First-principles data

Ni2SiO4 in Pnma by r²SCAN+U → theoretical band gap 3.88 eV
In<sub>x</sub>B<sub>1−x</sub>As (x = 0.978) in F-43m, cubic, randomly mixed alloy by HSE → theoretical band gap 0.45 eV
Ni<sub>x</sub>Mg<sub>1−x</sub>MoO<sub>4</sub> (x = 0.125) in P2/c, monoclinic, randomly mixed alloy by HSE → theoretical band gap 3.75 eV
Mg0.714Zn0.286V2O6 in C2/m, random alloy by HSE → theoretical band gap 4.04 eV
AlRhO<sub>3</sub> in R-3c, rhombohedral, randomly mixed alloy by HSE → theoretical band gap 3.34 eV
SrMg<sub>2</sub>Sb<sub>1.476</sub>As<sub>0.524</sub> in P-3m1, trigonal, randomly mixed alloy by HSE → theoretical band gap 1.58 eV
(In<sub>x</sub>Sc<sub>1−x</sub>)<sub>2</sub>O<sub>3</sub> (x = 0.25) in Ia-3, cubic, randomly mixed alloy by HSE → theoretical band gap 5.09 eV
MgW<sub>x</sub>Mo<sub>1−x</sub>O<sub>4</sub> (x = 0.35) in P2/c, monoclinic, randomly mixed alloy by HSE → theoretical band gap 4.12 eV
Sr2Co(BO3)2 in C2/m by r²SCAN+U → theoretical band gap 3.54 eV [measured: band gap 3.5 eV (powder, UV-vis diffuse reflectance)]
GaSb<sub>1−x</sub>P<sub>x</sub> (x = 0.511) in F-43m, cubic, randomly mixed alloy by HSE → theoretical band gap 1.34 eV
Al3.733Sb0.267C3 in R-3m, random alloy by HSE → theoretical band gap 1.34 eV
fluorite ZrO<sub>2</sub> by r²SCAN → theoretical band gap 3.89 eV [measured: band gap 5.8 eV (cubic fluorite, indirect)]
TlTcBr<sub>6</sub> in C2/m, monoclinic by r²SCAN+rVV10 → theoretical band gap 0.35 eV
CuMg<sub>2</sub>AlSe<sub>4</sub> in I-42m, tetragonal by r²SCAN → theoretical band gap 1.94 eV
La0.25Y0.75NbO4 in C2/c, random alloy by HSE → theoretical band gap 5.26 eV
wurtzite CdS by r²SCAN+rVV10 → theoretical band gap 1.61 eV [measured: band gap 2.5 eV (wurtzite, bulk)]
MnPt2Te6 in C2/m by r²SCAN+rVV10 → theoretical band gap 0.00 eV
Hg<sub>2</sub>TeS in P-4m2, tetragonal by r²SCAN+rVV10 → theoretical band gap 0.00 eV
Cu<sub>2</sub>ZnSiSeS<sub>3</sub> in Pmn2<sub>1</sub>, orthorhombic, randomly mixed alloy by HSE → theoretical band gap 2.40 eV
La0.875Y0.125VO3 in P21/c, random alloy by HSE → theoretical band gap 2.66 eV
Sb1.25In0.75S3 in Pnma, random alloy by HSE (remark: The cell didn't keep the structure that is given, since its atoms moved up to 1.2 Å from their sites, so its values are those of a distorted form) → theoretical band gap 1.72 eV
AgAl(Te<sub>1−x</sub>S<sub>x</sub>)<sub>2</sub> (x = 0.896) in I-42d, tetragonal, randomly mixed alloy by HSE → theoretical band gap 2.55 eV
SrHf<sub>x</sub>Ru<sub>1−x</sub>O<sub>3</sub> (x = 0.75) in I4/mcm, tetragonal, randomly mixed alloy by HSE (remark: The cell didn't keep the structure that is given, since the atoms of one kind of site moved 0.27 Å together, so its values are those of a distorted form) → theoretical band gap 1.34 eV
Sc3N2 in P-3m1 by r²SCAN → theoretical band gap 0.00 eV
GaRuO<sub>4</sub> in P2<sub>1</sub>/c, monoclinic by r²SCAN → theoretical band gap 0.47 eV
TiP<sub>2</sub>O<sub>7</sub> in Pa-3, cubic by r²SCAN → theoretical band gap 3.29 eV
Cu<sub>2</sub>Zn<sub>0.333</sub>Mg<sub>0.667</sub>SiSe<sub>4</sub> in Pmn2<sub>1</sub>, orthorhombic, randomly mixed alloy by HSE → theoretical band gap 1.92 eV
ZnSe<sub>1−x</sub>S<sub>x</sub> (x = 0.255) in F-43m, cubic, randomly mixed alloy by HSE → theoretical band gap 2.60 eV
Sr2RhNbO6 in R-3 by r²SCAN → theoretical band gap 1.48 eV
ZnGe<sub>x</sub>Si<sub>1−x</sub>As<sub>2</sub> (x = 0.75) in I-42d, tetragonal, randomly mixed alloy by HSE → theoretical band gap 1.26 eV
Ge<sub>x</sub>Ti<sub>1−x</sub>O<sub>2</sub> (x = 0.5) in P4<sub>2</sub>/mnm, tetragonal, randomly mixed alloy by HSE → theoretical band gap 3.33 eV
Al<sub>x</sub>Mo<sub>1−x</sub>N (x = 0.875) in P6<sub>3</sub>mc, hexagonal, randomly mixed alloy by HSE → theoretical band gap 1.50 eV